First-principles data

C14 VBe2 in P63/mmc
functional: r2SCAN meta-GGA
remark: the magnetic order is undecided
largest atomic moment: 0.71 μB
magnetisation: 0.00 T
size of the spin polarisation at Fermi level: 0.00 %
lead of parallel spins over the best other order: -0.4 meV per magnetic atom

cubic Ta$_{4}$Fe$_{5}$Sb$_{4}$ in No. 215
functional: r2SCAN meta-GGA
largest atomic moment: 1.93 μB
magnetisation: 0.11 T
lead of parallel spins over the best other order: 35 meV per magnetic atom

orthorhombic NbP$_{4}$O$_{12}$ in No. 60
functional: r2SCAN meta-GGA
remark: the magnetic order is undecided
largest atomic moment: 0.50 μB
magnetisation: 0.05 T
lead of parallel spins over the best other order: 0.0 meV per magnetic atom

monoclinic MnV$_{5}$O$_{12}$ in No. 5
functional: r²SCANh
largest atomic moment: 2.67 μB
magnetisation: 0.54 T
lead of parallel spins over the best other order: 7 meV per magnetic atom

rhombohedral Ni$_{7}$GeO$_{12}$ in No. 146
functional: r²SCAN+U
largest atomic moment: 1.62 μB
magnetisation: 0.51 T
lead of parallel spins over the best other order: 1 meV per magnetic atom

cubic WIrBe$_{2}$ in No. 225
functional: SCAN
largest atomic moment: 0.76 μB
magnetisation: 0.34 T
size of the spin polarisation at Fermi level: 42 %
lead of parallel spins over the best other order: 47 meV per magnetic atom

CsNaFe2Si2O8 in P21
functional: r²SCAN+U+rVV10
largest atomic moment: 3.82 μB
magnetisation: 0.00 T
lead of parallel spins over the best other order: -23 meV per magnetic atom

rhombohedral CoNi in No. 166
functional: r2SCAN meta-GGA
largest atomic moment: 1.96 μB
magnetisation: 1.39 T
size of the spin polarisation at Fermi level: 73 %
lead of parallel spins over the best other order: 94.5 meV per magnetic atom
experimental value: CoNi (Fm-3m): ordered moment = 1.8 μB (for Co, neutron diffraction), saturation moment per atom = 1.2 μB (extrapolated to 0 K and infinite field, magnetic induction)

hexagonal ZrNi$_{2}$Be$_{3}$ in No. 191
functional: r²SCAN+rVV10
remark: the magnetic order is undecided
largest atomic moment: 0.08 μB
magnetisation: 0.06 T
size of the spin polarisation at Fermi level: 17 %
lead of parallel spins over the best other order: 2 meV per magnetic atom

tetragonal MgRhPdSb in No. 129
functional: r2SCAN meta-GGA
largest atomic moment: 0.39 μB
magnetisation: 0.00 T
size of the spin polarisation at Fermi level: 0.00 %
lead of parallel spins over the best other order: -14.7 meV per magnetic atom

monoclinic Li$_{2}$NiGeO$_{4}$ in No. 12
functional: HSE06 hybrid DFT
largest atomic moment: 1.69 μB
magnetisation: 0.00 T
lead of parallel spins over the best other order: -4 meV per magnetic atom

orthorhombic AcGe in No. 63
functional: r2SCAN meta-GGA
largest atomic moment: 0.12 μB
magnetisation: 0.00 T
size of the spin polarisation at Fermi level: 0.00 %
lead of parallel spins over the best other order: -32.2 meV per magnetic atom

monoclinic Ca$_{4}$FeO$_{5}$ in No. 12
functional: r²SCAN+U
largest atomic moment: 3.48 μB
magnetisation: 0.00 T
lead of parallel spins over the best other order: -15 meV per magnetic atom

Mn2Ni8Ga3Al2Si in R3m
functional: r2SCAN meta-GGA
remark: the magnetic order is undecided
largest atomic moment: 3.59 μB
magnetisation: 0.00 T
size of the spin polarisation at Fermi level: 0.00 %
lead of parallel spins over the best other order: -41 meV per magnetic atom

hexagonal cuprous ferrite
functional: r²SCAN+U
largest atomic moment: 4.00 μB
magnetisation: 0.00 T
lead of parallel spins over the best other order: -12 meV per magnetic atom
experimental value: CuFeO2 (delafossite, rhombohedral, R-3m): saturation moment per atom = 1.25 μB (powder, in a saturating field, 8 K, pulsed-field magnetization); CuFeO2 (R-3m): ordered moment = 4.4 μB (for Fe, by neutron diffraction)

monoclinic AlMoO$_{3}$ in No. 11
functional: r²SCAN+U
largest atomic moment: 1.72 μB
magnetisation: 0.00 T
lead of parallel spins over the best other order: -78 meV per magnetic atom

tetragonal FePt$_{3}$Be$_{2}$ in No. 123
functional: r2SCAN meta-GGA
largest atomic moment: 3.33 μB
magnetisation: 0.58 T
size of the spin polarisation at Fermi level: 28 %
lead of parallel spins over the best other order: 4 meV per magnetic atom

tetragonal VMoO$_{5}$ (vanadyl molybdate) in No. 85
functional: r²SCAN+U
largest atomic moment: 0.66 μB
magnetisation: 0.00 T
lead of parallel spins over the best other order: -13 meV per magnetic atom
experimental value: ordered moment = 0.41 μB (for V, 2 K, neutron powder diffraction)

orthorhombic MnGeO$_{4}$ in No. 31
functional: r2SCAN meta-GGA
largest atomic moment: 2.44 μB
magnetisation: 0.00 T
lead of parallel spins over the best other order: -47 meV per magnetic atom

monoclinic RbMn$_{4}$O$_{8}$ in No. 11
functional: r2SCAN meta-GGA
remark: the magnetic order is undecided
largest atomic moment: 3.17 μB
magnetisation: 0.08 T
lead of parallel spins over the best other order: -26 meV per magnetic atom

rhombohedral Cu$_{2}$MnTe$_{2}$ in No. 166
functional: HSE06+D3
largest atomic moment: 4.41 μB
magnetisation: 0.00 T
lead of parallel spins over the best other order: -27 meV per magnetic atom

Γ phase (Fe$_{4}$Zn$_{9}$)
functional: r2SCAN meta-GGA
largest atomic moment: 2.92 μB
magnetisation: 0.69 T
size of the spin polarisation at Fermi level: 8 %
lead of parallel spins over the best other order: 7 meV per magnetic atom

Ti2FeNiSb2 in I-42d
functional: LAK
largest atomic moment: 1.98 μB
magnetisation: 0.00 T

tetragonal Ti$_{2}$Nb$_{7}$O$_{9}$ in No. 123
functional: r²SCAN+U
largest atomic moment: 0.31 μB
magnetisation: 0.00 T
size of the spin polarisation at Fermi level: 0.00 %
lead of parallel spins over the best other order: -14 meV per magnetic atom

monoclinic VO$_{2}$ (vanadium dioxide) in No. 14
functional: r2SCAN meta-GGA
largest atomic moment: 1.03 μB
magnetisation: 0.40 T
size of the spin polarisation at Fermi level: 100 %
lead of parallel spins over the best other order: 26 meV per magnetic atom

orthorhombic Th$_{2}$S$_{3}$ (thorium sesquisulfide) in No. 62
functional: r2SCAN meta-GGA
remark: the magnetic order is undecided
largest atomic moment: 0.06 μB
magnetisation: 0.03 T
size of the spin polarisation at Fermi level: 22 %

rhombohedral PtAl$_{2}$V$_{2}$Te$_{7}$ in No. 160
functional: r²SCAN+D4
largest atomic moment: 2.48 μB
magnetisation: 0.00 T
lead of parallel spins over the best other order: -94.8 meV per magnetic atom

monoclinic Ca$_{4}$NiO$_{5}$ in No. 12
functional: r2SCAN meta-GGA
remark: the magnetic order is undecided
largest atomic moment: 1.65 μB
magnetisation: 0.18 T
lead of parallel spins over the best other order: 0.0 meV per magnetic atom

LiTl2CrF6 in R-3m
functional: r2SCAN meta-GGA
remark: the magnetic order is undecided
largest atomic moment: 2.41 μB
magnetisation: 0.25 T
lead of parallel spins over the best other order: -2 meV per magnetic atom

MoZn2Ga in P4/mmm
functional: r2SCAN meta-GGA
remark: the magnetic order is undecided
largest atomic moment: 0.47 μB
magnetisation: 0.11 T
size of the spin polarisation at Fermi level: 52 %
lead of parallel spins over the best other order: 1 meV per magnetic atom

triclinic Ti$_{5}$O$_{9}$ in No. 2
functional: r²SCANh
largest atomic moment: 0.57 μB
magnetisation: 0.00 T
lead of parallel spins over the best other order: -5 meV per magnetic atom

tetragonal ScNbSn in No. 139
functional: r2SCAN meta-GGA
remark: the magnetic order is undecided
largest atomic moment: 0.10 μB
magnetisation: 0.04 T
size of the spin polarisation at Fermi level: 18 %
lead of parallel spins over the best other order: 2 meV per magnetic atom